Simulation summary

| formula | space group | case | theory | result | experiment |
|---|---|---|---|---|---|
| TlSe-type TlInTe2 | I4/mcm | - | LDA | lattice parameter a 8.260 angstrom; length of lattice vector c 7.021 angstrom; crystal density 7.966 g/cm3; avg. NN distance r_NN 2.969 angstrom; shortest interatomic distance d_min 2.796 angstrom | a = 8.494 Å |
| Mo2STe3 | P3m1 | Fe substituting for Mo (next to 3 S and 3 Te), 12.5% Fe | rev-vdW-DF2 | lattice parameter a 3.449 angstrom; length of lattice vector c 13.50 angstrom; average bond length at the dopant site (6 nearest neighbors) 2.528 angstrom; relative change in volume per atom -0.230 % | - |